At the WC level, SrSb2SnO6 (R3) (pressurized to 4 GPa) shows an average volume per atom of 14.5 A^3/atom. According to HISS, Zn2Pd3Mg3 (Immm) (remark: doubtful: it relaxed to a cell whose proportions differ from the given one's by over 8%) has an average volume per atom of 15.6 A^3/atom. According to HISS, ordered Cd0.2Zn0.8S0.6Te0.4 (R3m) (under biaxial strain of -0.75% in the (11-20) plane) has an average volume per atom of 23.9 A^3/atom. Experiment gives NbIr3 (Pm-3m) a volume of 14.75 Å³/atom (diffraction). According to SCAN, NbIr3 (Pm-3m) has an average volume per atom of 14.3 A^3/atom. According to HSE06+D3, titanium(II) chloride (TiCl2) (R3m) has an average volume per atom of 19.1 A^3/atom. At the HSE06 level, TiNiZnIn (F-43m) shows an average volume per atom of 15.1 A^3/atom. At the PBEsol level, ZnCsSb (P-6m2) shows an average volume per atom of 34.8 A^3/atom. Experiment gives TiO2 (Pbca) a volume of 10.72 Å³/atom (diffraction). According to r2SCAN, brookite TiO2 (Pbca) has an average volume per atom of 10.7 A^3/atom. According to revTPSS, Ta2GeC (P6_3/mmc) has an average volume per atom of 13.9 A^3/atom. At the PET-OMAD-S (machine-learned potential) level, Sc3Sb2 (R-3m) shows an average volume per atom of 24.7 A^3/atom. At the PET-OMat-S (machine-learned potential) level, RuSrBa2O6 (I4/m) (under biaxial strain of -1.5% in the (001) plane) (remark: not the ground state) shows an average volume per atom of 15.7 A^3/atom. Experimentally, unstrained GaNbO4 (C2) has a volume of 12.59 Å³/atom (diffraction). According to PBEsol, gallium orthoniobate (GaNbO4) (C2/m) (under biaxial strain of -0.75% in the (001) plane) has an average volume per atom of 12.3 A^3/atom. According to vdW-DF, W6B3C (Amm2) has an average volume per atom of 12.0 A^3/atom. According to HSE06, ordered Zn0.4Cd0.6S0.2Se0.8 (Imm2) has an average volume per atom of 25.8 A^3/atom. According to HSE12, ordered CdSe0.75Te0.25 (Cmmm) has an average volume per atom of 24.2 A^3/atom. According to PBEsol, Hg3BeS4 (I-42m) (under biaxial strain of +1% in the (001) plane) has an average volume per atom of 22.0 A^3/atom. According to LDA, SnFeMnTa (F-43m) has an average volume per atom of 13.6 A^3/atom. At the r2SCAN level, Ag8Pd (I4/mmm) shows an average volume per atom of 17.0 A^3/atom. At the PET-OMat-S (machine-learned potential) level, ordered MgTe0.5Se0.5 (P4/mmm) shows an average volume per atom of 23.9 A^3/atom. According to PBEsol, In2STe2 (Cc) has an average volume per atom of 32.5 A^3/atom. According to r2SCAN, Pd2TlRbCs2S4 (Cm) has an average volume per atom of 28.3 A^3/atom. At the PBEsol level, LuSe2 (C2/m) shows an average volume per atom of 24.3 A^3/atom. In the lab, unstrained Co2C (Pnnm) shows a volume of 9.38 Å³/atom (diffraction). At the r²SCAN+rVV10 level, dicobalt carbide (Co2C) (Pnnm) (+2.4% strain applied along the [100] axis) shows an average volume per atom of 8.9 A^3/atom. At the r2SCAN level, CoPSe (P213) shows an average volume per atom of 14.5 A^3/atom.